Calculated properties

Compound; Space group; Case; Method; Remark; Result; observed
Hf(CN2)2; Pbcn; -; r²SCAN+rVV10; -; total magnetic moment per atom 0.00 Bohr magnetons per atom; -
CaGa2O4; Pna21; -; r2SCAN meta-GGA; -; volume 13.0 A^3/atom; volume = 12.69 Å³/atom (diffraction)
triclinic Mg3Al4Rh(HPO4)4(PO4)4·8H2O; P1; -; r2SCAN meta-GGA; -; "modulus of rigidity (G) 30 GPa; E-modulus 72 GPa"; -
pyrochlore Gd2Mo2O7; -; -; r2SCAN meta-GGA; -; "elongation of the equilibrium crystal shape 1; flatness of the equilibrium crystal shape 1; Wulff-shape surface energy Σγ_hkl A_hkl/ΣA_hkl 1.135 J/m2; 5 nm particle formation energy -2.727 eV atom⁻¹"; -
La2MgCo2; P4/mbm; (211) surface; r2SCAN meta-GGA; -; surface energy σ 0.82 J/m2; -
orthorhombic RbLa2CuSe4; Cmcm; -; HSE06 hybrid DFT; -; volume 29.7 A^3/atom; -
TaSbO4; Pbcn; -; r²SCAN+rVV10; -; "calculated density 7.25 g cm⁻³; decomposition energy ΔE_d (compound minus competing phases) 148 meV atom⁻¹; cohesion energy 6.08 eV atom⁻¹"; TaSbO4 (stibiotantalite, Pna21): density = 7.53 g/cm³ (calculated from X-ray cell)
rhombohedral Ca4RuO6; R-3c; (11-20)-oriented surface; r2SCAN meta-GGA; on (11−20), C next to Ca, H to O; final-state energy for CH4 dissociation onto adjacent sites (r2SCAN) 0.70 eV; -